{"compound": "MgZn₂O₃ (magnesium zinc oxide)", "space_group": "R3m", "method": "QSGW with the vertex", "fundamental gap from vertex-corrected quasiparticle self-consistent GW [eV]": 4.59, "minimum direct band gap from QSGW with vertex corrections [eV]": 4.59, "lab value": "MgZn2O3 (alloy, P63mc): band gap 3.99 eV (film, optical transmission)"}